Computed values

When an AlGa2In2As5(11-20) slab (R3m, no. 160) (6.3 Å thin film) is calculated with PBE, the CBM depth below vacuum is 4.60 eV.
We ran r2SCAN+rVV10 on a two-dimensional crystal of Sn2HfS6 (R-3, no. 148) (number of layers: 2) and found that its CBM depth below vacuum is 5.86 eV.
We ran PBE0@PBE on a thin (001)-oriented layer of silica (SiO2) (film thickness ~9 Å) and found that its CBM depth below vacuum is 3.54 eV.
When an Al3Ga2P3As2(100) slab (Imm2, no. 44) (7.9 Å thin film) is calculated with PBE0@PBE, the CBM depth below vacuum is 3.60 eV.
When a sheet of Mo2S3Se (Cm) (1 layer) is calculated with rVV10 (remark: doubtful), the CBM depth below vacuum is 4.35 eV.
We ran HSE06@PBE on a two-dimensional crystal of PtSnS2Se2 (Pm, no. 6) (number of layers: 2) (remark: doubtful) and found that its CBM depth below vacuum is 4.28 eV.
When a two-dimensional crystal of tin monoxide (SnO) (Pmn2_1, no. 31) (number of layers: 3) is calculated with HSEsol, the CBM depth below vacuum is 3.07 eV. As measured, SnO (P4/nmm) has an electron affinity of 3.8 eV (printed film about 4 nm thick, UPS).
When a SnSiO4(010) slab (Cmmm, no. 65) (9.8 Å thin film) is calculated with r2SCAN+rVV10, the CBM depth below vacuum is 5.68 eV.
We ran r²SCAN on a GaIn2As2Sb(010) slab (Cm, no. 8) (4.3 Å thin film) and found that its CBM depth below vacuum is 3.64 eV.
We ran PBEsol on an AlGaPSb(11-20) slab (R3m, no. 160) (8.2 Å thin film) and found that its CBM depth below vacuum is 4.18 eV.
We ran vdW-DF-cx on a thin (11-20)-oriented layer of HfSiC2 (≈10-Å-thick layer, indices in the ordered crystal's lattice basis) and found that its CBM depth below vacuum is 2.74 eV.
When a two-dimensional crystal of Sn2SSe (P2_1/m, no. 11) (number of layers: 2) is calculated with PBE+rVV10L, the CBM depth below vacuum is 3.70 eV.
We ran PBEsol on a rock-salt barium oxide(001) slab (13.7 Å thin film) and found that its CBM depth below vacuum is 1.12 eV. Experimentally, BaO (Fm-3m) has an electron affinity of 1 eV (single crystal, approximate value, optical).
When the (110) surface of silicon (Si) (hydrogen-terminated film, 7.7 Å thick) is calculated with PBE, the CBM depth below vacuum is 3.56 eV.
We ran PBEsol on a zinc-blende SnGe(110) slab (hydrogen-terminated film, 8.8 Å thick) and found that its CBM depth below vacuum is 3.97 eV.
We ran WC on the (110) surface of gallium phosphide (GaP) (7.8 Å thin film) and found that its CBM depth below vacuum is 4.08 eV. In the lab, it shows an electron affinity of 3.45 eV (single crystal, (110) face, cleaved surface, approximate preliminary value, photoemission).
When a Ge3Si(10-10) slab (P6_3mc, no. 186) (hydrogen-terminated film, 13.6 Å thick) is calculated with rSCAN, the CBM depth below vacuum is 3.62 eV.
We ran r2SCAN+rVV10 on a two-dimensional crystal of GeBi2Se2Te2 (R3m, no. 160) (number of layers: 2) (remark: doubtful) and found that its CBM depth below vacuum is 5.19 eV.
When a two-dimensional crystal of tetragonal barium tetrafluorostannate (1 ML) is calculated with PBE0@PBE, the CBM depth below vacuum is 0.88 eV.
When a hexagonal cadmium sulfide(11-20) slab (10.3 Å thin film) is calculated with PBE+D3(BJ), the CBM depth below vacuum is 4.26 eV. In experiments on CdS (P63mc), the electron affinity is 4.8 eV (single crystal, photoemission).
We ran LDA on a Ge5Si(100) slab (Imm2, no. 44) (hydrogen-terminated film, 8.1 Å thick) and found that its CBM depth below vacuum is 2.95 eV.
When the (010) surface of cotunnite-type CaH2 (Pnma) (7.1 Å film) is calculated with PBEsol, the CBM depth below vacuum is 1.51 eV.
When a thin (11-20)-oriented layer of SrRbCO3F (film thickness ~8 Å) is calculated with HSE06@PBE, the CBM depth below vacuum is 1.47 eV.
We ran HSEsol on a sheet of BiSbTe3 (P21/m) (1 layer) and found that its CBM depth below vacuum is 4.28 eV.
When the (010) surface of TiSiN2O (Cc) (11.6 Å film) is calculated with PW91, the CBM depth below vacuum is 3.23 eV.
When the (11-20) surface of alumina (Al2O3) (R3m, no. 160) (9.1 Å thin film) is calculated with HSE06@PBE, the CBM depth below vacuum is 3.06 eV. Experiment gives Al2O3 (amorphous) an electron affinity of 3 eV.
When the (010) surface of demicheleite-(I) (bismuth sulfoiodide) (6.3 Å thin film) is calculated with BLYP, the CBM depth below vacuum is 3.65 eV. Experiment gives BiSI (Pnma) an electron affinity of 4.3 eV (film, nanostructure, UPS ionisation energy minus optical gap).
We ran PBEsol on the (001) surface of hafnium oxide (HfO2) (Pbca, no. 61) (5.1 Å thin film) and found that its CBM depth below vacuum is 4.15 eV. In experiments on HfO2 (phase not stated), the electron affinity is 2.5 eV.
When the (010) surface of bismuth antimonate (BiSbO4) (Cmmm, no. 65) (11.2 Å thin film) is calculated with PBE+D4, the CBM depth below vacuum is 5.35 eV.
When a Li3Na3Sb2(11-20) slab (P3m1, no. 156) (5.1 Å thin film) is calculated with PBE, the CBM depth below vacuum is 2.03 eV.
We ran LDA on a NaYOS(11-20) slab (P3m1, no. 156) (4.2 Å thin film) and found that its CBM depth below vacuum is 2.53 eV.
When the (110) surface of CsCl-type RbI (Pm-3m) (15.4 Å film) is calculated with PBE+D4, the CBM depth below vacuum is 1.69 eV. Measurements on RbI (Fm-3m) find an electron affinity of 1.1 eV.